crystal; space group; case; experiment; method; remark; result
1T-HfS2; P-3m1; sheet, 4 layers; -; optB88-vdW; -; ionization energy 6.72 eV
cubic Cd₃Pd; Pm3̄m, No. 221; Co_Pd defect, 1 out of 8; -; r2SCAN meta-GGA; -; "density of states within about 0.4 eV of the Fermi level 0.319 states/eV per atom; spin polarisation near the Fermi level -3.88 %"
SnSi2Ge3; Pmn21; (100) surface, 6.2 Å film, hydrogen-capped; -; HSE06@PBE; -; ionization energy 5.10 eV
rhombohedral GeSSeSn; R3m, No. 160; neutral V_S defect, simulation box of 28 atoms; -; DFT (PBEsol); -; "mean outward shift of the defect site's first shell of neighbours -0.128 Å; largest shift of a host atom 0.200 Å"
tetragonal Cu₂Ge₂Sr; I4/mmm, No. 139; -; -; DFT (PBEsol); -; density of states within about 0.4 eV of the Fermi level 0.336 states/eV per atom
ScIn3N4; Pm-3m; -; -; r2SCAN meta-GGA; -; "density 7.452 g/cm³; mean distance to the nearest neighbour 2.315 Å; lattice constant a 4.630 Å; mean distance from In to its 6 nearest neighbours 2.315 Å; mean distance from Sc to its 6 nearest neighbours 2.315 Å"
β-Sn3N4; P63/m; (0001) surface, 5.2 Å film; -; DFT (PBEsol); -; surface energy 1.71 J/m²
GeSi3C3Sn; P3m1; Pb substituting for Ge, 1 in 4; -; RPBE; -; density of states within about 0.4 eV of the Fermi level 0.188 states/eV per atom
trigonal C₃Hf₂Zr; P3̄m1, No. 164; (101̄0) surface plane, 11.3 Å thick; -; r2SCAN+rVV10; doubtful: it includes the strain energy of another functional's geometry; surface energy 4.51 J/m²
tetragonal FeLiP; P4/nmm, No. 129; (100) surface plane, 7.3 Å thick; -; WC; doubtful; density of states within about 0.2 eV of the Fermi level 0.763 states/eV per atom
hexagonal Bi₂CCa₃Ti; P6̄m2, No. 187; S_Bi defect, 1 out of 8; -; r2SCAN meta-GGA; -; density of states within about 0.4 eV of the Fermi level 0.515 states/eV per atom
cubic Al₄As₃P; P4̄3m, No. 215; -; -; DFT (PBEsol); -; "Vickers hardness (empirical estimate) 6.179 GPa; longitudinal speed of sound in a polycrystal 6.203 km/s; transverse speed of sound in a polycrystal 3.475 km/s; elastic Debye temperature 409.2 K"
trigonal HfSe₄Zr; P3̄m1, No. 164; -; -; PBE+D3(BJ); -; calculated gap between filled and empty levels 0.107 eV
AlGaB2P4; P-42m; -; -; PET-OMAD-S+D3(BJ) (machine-learned potential); -; bulk modulus 118 GPa
Sr2HfZrO6; I4/m; (100) surface, 5.7 Å film; -; PW91; doubtful: it includes the strain energy of another functional's geometry; surface energy 1.14 J/m²
monoclinic Co₂GeSi; P2₁, No. 4; -; -; r2SCAN0; doubtful: the step to a band edge, which was taken from another method's bands, may not hold here; calculated band gap 0.53 eV
indium monoarsenide; -; (110) surface slab, ~9 Å thick; -; DFT (PBEsol); -; electron affinity 4.09 eV
ferroelectric orthorhombic zirconium(IV) oxide; -; -; ZrO2 (phase not stated): band gap = 5.8 eV (gate oxide); WC; -; calculated band gap 3.90 eV
η-AuSn₄; Ccce, No. 68; -; -; DFT-LDA; -; calculated band gap 0.00 eV
cubic Cd₃O₄Zn; Pm3̄m, No. 221; -; -; DFT (PBE); doubtful; density of states within about 0.4 eV of the Fermi level 0.047 states/eV per atom
triclinic Pb₂SeTe; P1̄, No. 2; (001) surface plane, 7.3 Å thick; -; r2SCAN meta-GGA; -; ionization energy 4.24 eV
cubic AlAuGa; F4̄3m, No. 216; -; -; DFT (PBEsol); -; bulk modulus 106 GPa
monoclinic As₂Ga₂In₃P₃; Cm, No. 8; neutral As_In defect (next to 1 As and 3 P), simulation box of 30 atoms; -; revPBE+D3(BJ); -; "calculated widest gap near the Fermi level 0.499 eV; calculated gap between filled and empty levels 0.499 eV"
rhombohedral AlBiGaSb; R3m, No. 160; -; -; DFT (PBE); -; lowest optical phonon at the zone centre (negative if imaginary) 36.36 cm⁻¹
HfZr2GeO8; Pmmm; -; -; DFT (PBE); -; electron effective mass 0.36 electron masses
chalcopyrite CuGaSe2; I-42d; (110) surface, 10.0 Å film; -; DFT (PBE); -; ionization energy 5.16 eV
trigonal CGe₇; P3m1, No. 156; neutral V_Ge defect (site 5 of 7), simulation box of 32 atoms; -; DFT (PBEsol); doubtful; density of states within about 0.4 eV of the Fermi level 0.234 states/eV per atom
orthorhombic Mo₂W; Fmmm, No. 69; -; -; PET-OMAD-S (machine-learned potential); -; volume 15.5 Å³ per atom
rhombohedral GeLiSi; R3m, No. 160; (112̄0) surface plane, 5.8 Å thick; -; RPBE+D3; -; density of states within about 0.2 eV of the Fermi level 0.255 states/eV per atom
Ga₄S₂SeTe; -; 2D slab; -; r2SCAN meta-GGA; -; "mean distance to the nearest neighbour 2.400 Å; height between the outermost atoms 5.311 Å; lattice constant a 7.517 Å; lattice constant b 7.520 Å; mean distance from Se to its 3 nearest neighbours 2.466 Å; mean distance from Te to its 3 nearest neighbours 2.631 Å"
rhombohedral GaInN₂; R3m, No. 160; neutral V_N defect (next to 3 Ga and 1 In), simulation box of 28 atoms; In0.5Ga0.5N (alloy, wurtzite, P63mc): band gap = 1.75 eV (film, 295 K, optical absorption); DFT (PBEsol); -; "calculated widest gap near the Fermi level 1.417 eV; calculated gap between filled and empty levels 0.000 eV"
TiMoTe4; Pmn21; sheet, 1 layer; -; r2SCAN+rVV10; -; density of states within about 0.2 eV of the Fermi level 0.723 states/eV per atom